GGA-PBEsol gives ScPb3Se4 (Pm-3m) (remark: doubtful: the cell and its end members may not have kept one structure) an alloy formation enthalpy from the Fm-3m parent compounds ScSe and PbSe of 147.2 meV/atom.
r²SCAN gives potassium tetrabromoplatinate (K2PtBr4) (P4/mmm) (under biaxial strain of +2% in the (001) plane) a cell volume per atom of 34.9 Å³/atom.
GGA-PBEsol predicts that ordered Al0.5Ga0.5P (P-4m2) has a shear sound speed (polycrystalline) of 3.889 km s⁻¹ and a Debye temperature from elastic wave velocities of 472.2 K.
r²SCAN gives cubic aluminum arsenide (uniaxial ε_[001] = +1%, ε⊥ = 0) a hole effective mass (harmonic mean over directions) of 0.264 m_0, an E_strain of 0.794 meV/atom and a longitudinal stress in uniaxial tension (+) or compression (−) of 1.168 GPa.
PBE+D4 gives ordered InP0.5As0.5 (P3m1) a cell volume per atom of 27.3 Å³/atom.
PET-OMAD-S (machine-learned potential) predicts that AlB2-type zirconium diboride (at a pressure of 5 GPa) (remark: without LO-TO splitting) has a highest Γ-point phonon frequency of 763 1/cm.
HSE06@PBE gives BaSr3Te4 (Pm-3m) a theoretical E_gap of 2.30 eV.
DFT-LDA gives ScGaAlN3 (I4mm) (remark: doubtful) a conduction-band effective mass of 0.24 m_0.
PBEsol+SOC predicts that rock-salt NbC (Fm-3m) (+3% biaxial strain in the (001) plane) has a density of states within about 0.2 eV of the Fermi energy of 0.380 states/eV per atom and a Fermi-surface average of vF of 7.791 10⁵ m/s.
PW91 gives NbRu2 (I4/mmm) a density of states within about 0.2 eV of the Fermi energy of 0.827 states/eV per atom and a Fermi-surface average of vF of 4.298 10⁵ m/s.
GGA-PBEsol predicts that RuIr (P-6m2) (in the LiIr lattice) has a mean distance to the closest neighbouring atom of 2.639 Å and an average of the 12 shortest interatomic distances from the Ru site of 2.650 Å.
r²SCAN gives MoTi2N3 (I4/mmm) (in the ZrTi2N3 lattice) a density of states within about 0.2 eV of the Fermi energy of 0.551 states/eV per atom, a direction-averaged ωp of 6.243 eV, a Drude plasma energy ħω_p along the c axis of 4.037 eV, a direction-averaged resistivity scaling figure of merit (ρ0λ) of 6.974 10⁻¹⁶ Ω m², an ab-plane ρ × λ of 5.544 10⁻¹⁶ Ω m² and a c-axis resistivity–mean free path product of 14.41 10⁻¹⁶ Ω m².
GFN1-xTB (tight binding) predicts that γ-copper iodide (F-43m) has a cell volume per atom of 29.7 Å³/atom. As measured, it has a volume of 29.08 Å³/atom (diffraction).
r²SCAN predicts that NiAgCu2 (P4/mmm) has a Debye temperature from elastic wave velocities of 325.9 K.
r2SCAN+rVV10 gives ordered Ga0.5Al0.5Sb (I-42d) a theoretical E_gap of 1.09 eV.
GGA-PBEsol predicts that AlBP2 (P-4m2) has a shear sound speed (polycrystalline) of 5.319 km s⁻¹ and a Debye temperature from elastic wave velocities of 700.8 K.